DFT results

| formula | symmetry | case | expt. | functional | remark | result |
|---|---|---|---|---|---|---|
| filled skutterudite YFe₄P₁₂ | - | - | - | HSE06 hybrid DFT | - | ν_H 0.203 |
| Mn5Si3-type pentatitanium trisilicide | - | Pt-for-Si substitution (PtSi), 1 of 12 replaced | - | HSE06 hybrid DFT | - | energy of substitution 0.6 eV |
| In1 K1 S1(001) | Cmcm | 12.0 Å thin film | - | GGA-PBEsol | - | surface formation energy 0.2 J/m² |
| Co5 Mo1 Pt6(001) | Immm | 5.7 Å thin film | - | EAM (force field) | - | surface formation energy 2.4 J/m² |
| Tl5InS4 | C2/m | sheet, 1 layer | - | HSEsol | - | IP 4.7 eV |
| Y4ScAu5 | P4/mmm | (110) surface, 7.4 Å film | - | HISS | - | WF 3.4 eV |
| Cr2 Ga1 | I4/mmm | - | - | r2SCAN meta-GGA | - | cell volume per atom 12 Å^3/atom |
| Ga40 Ge1 Mo8 | R-3 | neutral vacancy on the Ga sublattice (VGa) (site 1 of 8), 49-site supercell, all Δμ = 0 relative to the elemental phases | - | MACE-MPA-0 (machine-learned potential) | - | ΔE_f 0.8 eV |
| Ge2Si5C | P3m1 | neutral Ge-on-Si antisite (site 2 of 5), 32-atom cell, from the pure elements | - | GGA-PBEsol | - | ΔE_f 0.1 eV |
| hcp nickel | P6₃/mmc | - | Ni (Fm-3m): ordered moment = 0.62 μB (for Ni, neutron scattering) | GGA-PBEsol | - | total magnetization of the cell 23.43 μ_B; highest spin magnetic moment among all atomic sites 0.673 μ_B |
| Fe8 Nb3 Ta1 | R3m | Al-for-Fe substitution (AlFe) (site 2 of 4), 1 of 32 replaced | - | MACE-MPA-0 (machine-learned potential) | - | energy of substitution -0.6 eV |
| As2 Be1 Ge1 Na2 | P3m1 | - | - | GGA-PBEsol | - | calculated maximum gap around the Fermi energy 0.967 eV; calculated occupied-unoccupied gap 0.967 eV |
| Cd2 Se1 Te1 | P4/nmm | - | - | r2SCAN meta-GGA | - | D(E) averaged from about 0.2 eV below to about 0.2 eV above E_F 0.218 states/eV per atom |
| Ag1 Al1 Se4 Si1 | I-4 | Mn-for-Ag substitution (MnAg), 1 of 5 replaced | - | r2SCAN meta-GGA | - | energy of substitution 0.3 eV |
| Ag1 Al1 Se4 Sn1 | I-4 | As-for-Se substitution (AsSe), 1 of 20 replaced | - | DFT-LDA | - | total magnetization of the cell 1 μ_B; highest spin magnetic moment among all atomic sites 0.686 μ_B |
| Cd1 In1 S1 Sb1 | R3m | Cu-for-Cd substitution (CuCd), 1 of 7 replaced | - | HSE06 hybrid DFT | doubtful: it includes the strain energy of another functional's geometry | energy of substitution 1.2 eV |
| La2 P1 Pt2 Sb1 | P3m1 | neutral antisite P on the Pt sublattice (PPt) (next to 3 Sb), supercell of 24 atoms | - | r2SCAN meta-GGA | - | avg. 1NN radial relaxation around the defect (+ outward, − inward) 0.096 angstrom; largest displacement of a host atom 0.159 angstrom |
| L12 Ni₃Ge | - | Ru-for-Ge substitution (RuGe), 1 of 8 replaced | - | GGA-PBEsol | - | energy of substitution 2.5 eV |
| La3Ni2N3P2 | I4/mmm | - | - | HSE06 hybrid DFT | - | D(E) averaged from about 0.4 eV below to about 0.4 eV above E_F 0.221 states/eV per atom |
| La2 Mg2 O1 Sb2 | I4/mmm | - | - | HSE06 hybrid DFT | - | D(E) averaged from about 0.4 eV below to about 0.4 eV above E_F 0.370 states/eV per atom |
| N2 Sb1 U2(11-20) | P-3m1 | 5.7 Å thin film | - | DFT-LDA | - | D(E) averaged from about 0.2 eV below to about 0.2 eV above E_F 2.203 states/eV per atom; spin polarization around the Fermi energy 86.34 %; highest spin magnetic moment among all atomic sites 1.073 μ_B |
| ZrPdGe | Pnma | Al substituting for Ge, 1 in 8 | - | r2SCAN meta-GGA | - | cell parameter a 6.711 angstrom; lattice parameter b 3.969 angstrom; c 7.744 angstrom; doped-site bond distance d_avg, averaged over the 9 nearest neighbours 2.714 angstrom; relative change in volume per atom 0.312 % |
| Sb4 Sn3 | P-43m | neutral vacancy on the Sb sublattice (VSb), supercell of 28 atoms | - | GGA-PBEsol | - | avg. 1NN radial relaxation around the defect (+ outward, − inward) -0.520 angstrom; largest displacement of a host atom 0.545 angstrom |
| Sc4SeS3 | Cmmm | Br substituting for S (site 1 of 2), 1 in 12 | - | GGA-PBEsol | - | D(E) averaged from about 0.4 eV below to about 0.4 eV above E_F 0.538 states/eV per atom |
| Ru1 Y8 | P-62m | neutral B interstitial (Bᵢ), Y-rich limit, 27-atom supercell | - | r2SCAN meta-GGA | - | ΔE_f 0.2 eV |
| Au1 Cu3 | Pmmm | neutral vacancy on the Au sublattice (VAu), supercell of 32 atoms | - | HSE06 hybrid DFT | - | D(E) averaged from about 0.4 eV below to about 0.4 eV above E_F 0.237 states/eV per atom |
| Cl3 K2 Tl1(001) | Immm | 6.7 Å thin film | - | r2SCAN+D3(BJ)-ATM | - | conduction band minimum below the vacuum level 1.0 eV |
| ScCo2Sn | P4/mmm | - | - | r2SCAN meta-GGA | - | polycrystalline transverse sound velocity 3.179 km s⁻¹; θ_D from elastic constants 426.7 K |
| C3 Hf2 V1 | P-3m1 | N-for-C substitution (N_C) (next to 3 Hf and 3 V), 1 of 12 replaced | - | MS-PBEl | - | D(E) averaged from about 0.4 eV below to about 0.4 eV above E_F 0.324 states/eV per atom |
| HfZr3C2 | P-3m1 | Ta substituting for Hf, 25% Ta | - | GGA-PBEsol | - | D(E) averaged from about 0.4 eV below to about 0.4 eV above E_F 0.802 states/eV per atom |
| Ca2 Pd6 Si1 | R-3m | - | - | PET-OMat-S (machine-learned potential) | doubtful | compression modulus 105 GPa |
| Co2 Ga1 Ge1 | Fm-3m | - | - | DFT-LDA | - | D(E) averaged from about 0.2 eV below to about 0.2 eV above E_F 0.425 states/eV per atom; mean magnitude of the group velocity on the Fermi surface 4.422 10⁵ m/s; spin polarization around the Fermi energy 22.40 %; highest spin magnetic moment among all atomic sites 0.599 μ_B |